We ran r2SCAN+rVV10 on WMoS4 (P-6m2) and found that its calculated band gap is 0.95 eV. Experimentally, WMoS4 (alloy, P63/mmc) has a band gap of 1.4 eV (photoluminescence at ambient conditions).

We ran DFT-HSE06 on HgZn11Ga2Al2S16Cl4 (P-4) and found that its calculated least direct gap is 2.88 eV and its calculated band gap with spin-orbit coupling is 2.88 eV.

When the (221) surface plane of MgZr2Cu2 (P4/mbm) is calculated with DFT-r2SCAN, the surface energy is 1.76 J/m2.

When Ba2In2O5 (Pbam) is calculated with DFT-HSE06, the calculated band gap is 2.25 eV. In experiments on Ba2In2O5 (Ima2), the optical gap is 2.94 eV (at an unstated temperature, by diffuse reflectance spectroscopy, on a polycrystal).

When the (211) surface of Sc4Ni5Si (P4/m) is calculated with RPBE, the adsorption energy of whole N2 in RPBE is -1.42 eV.

When cubic antiperovskite Sr3BiN is calculated with DFT-r2SCAN, the bulk modulus is 48 GPa.

When Cs2LiAlAs2 (Ibam) is calculated with an optimally tuned hybrid (PBE-based, with a spin-orbit correction), the calculated excess of the least direct gap over the band gap, by the optimally tuned hybrid is 0.04 eV.

When the (10-17) surface plane of CaThB4C2 (R-3m) is calculated with DFT-r2SCAN, the surface energy is 1.41 J/m2.

We ran r2SCAN+U on MnTiV4O14 (P-1) (remark: the magnetic order is undecided) and found that its largest atomic moment is 2.54 μB, its magnetisation is 0.11 T and its lead of parallel spins over the best other order is 0.0 meV per magnetic atom.

When CsBiWO6 (Pnma) is calculated with DFT-r2SCAN, the volume is 16.5 Å³/atom.

We ran DFT-HSE06 on NaBa3SiS3 (I-43m) and found that its calculated least direct gap is 1.92 eV and its calculated band gap with spin-orbit coupling is 1.73 eV.

When Mn2FeGaAl2 (Amm2) is calculated with DFT-r2SCAN, the magnetic moment is 0.00 μB/atom.